formula	symmetry	case	theory	remark	result	measured
MoTaSnS6	P3m1	-	TPSS	-	density of states within about 0.2 eV of the Fermi energy 0.342 states/eV per atom	-
CoIr	Pm-3m	-	r2SCAN+SOC	not the ground state	density of states within about 0.2 eV of the Fermi energy 0.684 states/eV per atom; maximum local spin moment 2.273 μ_B; maximum absolute site-resolved orbital moment m_orb 0.161 μ_B	-
Ge9Sn	I-4	+1.6% biaxial strain in the (001) plane, other dimensions held	PBEsol+SOC	-	density of states within about 0.2 eV of the Fermi energy 0.025 states/eV per atom	-
Cu8Ge	I4/mmm	-	r2SCAN	-	density of states within about 0.2 eV of the Fermi energy 0.271 states/eV per atom	-
face-centered cubic iridium	-	-	PBEsol	-	density of states within about 0.2 eV of the Fermi energy 0.899 states/eV per atom; ⟨vF⟩ 8.015 10⁵ m/s; Voigt–Reuss–Hill shear modulus 243.2 GPa; Young's modulus (Voigt–Reuss–Hill average) 604.4 GPa; C11 646.5 GPa; C12 263.9 GPa	shear modulus 210 GPa (fcc), Young's modulus 530 GPa (fcc, 298 K, annealed), C11 580 GPa (single crystal, 300 K), C12 242 GPa (single crystal, 300 K)
AlAg3S4	I-42m	-	HSE06	doubtful: the average over energy may be far from the value at the Fermi level itself, and can even change the other way	density of states within about 0.2 eV of the Fermi energy 0.612 states/eV per atom	-
MoWNb	Cmme	pressure: 16 GPa	SCAN	-	density of states within about 0.2 eV of the Fermi energy 0.450 states/eV per atom	-
SnAl4Ca5	P4/mmm	-	HSE06	-	density of states within about 0.2 eV of the Fermi energy 0.358 states/eV per atom	-